{"formula": "N2NbV", "sg": "Imm2, orthorhombic", "xc": "DFT (PBEsol)", "volume [Å³/atom]": 10}
{"formula": "AlCV2 MAX phase", "sg": "P6_3/mmc, hexagonal", "case": "-1% biaxial strain in the (10-10) plane", "xc": "HISS", "volume [Å³/atom]": 11}
{"formula": "MgP2", "sg": "Pna21", "xc": "DFT (PBEsol)", "volume [Å³/atom]": 23}
{"formula": "Au2HfNb5", "sg": "P-4m2, tetragonal", "xc": "PET-OMAD-S (machine-learned potential)", "volume [Å³/atom]": 18}
{"formula": "Na2Rb2S3SeZr", "sg": "P1, triclinic", "xc": "DFT (r2SCAN)", "volume [Å³/atom]": 36}
{"formula": "L10 CoFe", "xc": "mBEEF", "volume [Å³/atom]": 11, "experiment": "CoFe (Pm-3m): volume 11.66 Å³/atom (diffraction)"}
{"formula": "BaGe2I6", "sg": "R-3m", "xc": "r²SCAN+rVV10", "volume [Å³/atom]": 40}
{"formula": "orthorhombic BaSi2", "case": "+0.5% uniaxial strain along [001]", "xc": "DFT (PBEsol)", "volume [Å³/atom]": 28, "experiment": "unstrained BaSi2 (Pnma): volume 29.03 Å³/atom (diffraction)"}
{"formula": "CuNiTe", "sg": "F-43m, cubic", "xc": "HISS+SOC", "volume [Å³/atom]": 16}
{"formula": "ordered Cs0.5K0.5MgSb", "sg": "P4mm, tetragonal", "xc": "mBEEF", "volume [Å³/atom]": 35}
{"formula": "HInSSi2", "sg": "P3m1, trigonal", "xc": "rev-vdW-DF2", "volume [Å³/atom]": 21}
{"formula": "CuLiPd6Pt4", "sg": "I4/mmm, tetragonal", "xc": "hybrid DFT (HSE06)", "volume [Å³/atom]": 14}